Calculated properties

compound, space group, case, experiment, functional, result
chalcopyrite CuBS2, -, -, "optical gap 3.61 eV (at an unstated temperature, by diffuse reflectance, on a powder)", TASK, theoretical smallest direct gap 2.274 eV
rhombohedral Zn2HfSiO6, #146, P = 4 GPa, -, PET-OMAD-S (machine-learned potential), atomic volume 9.7 A^3/atom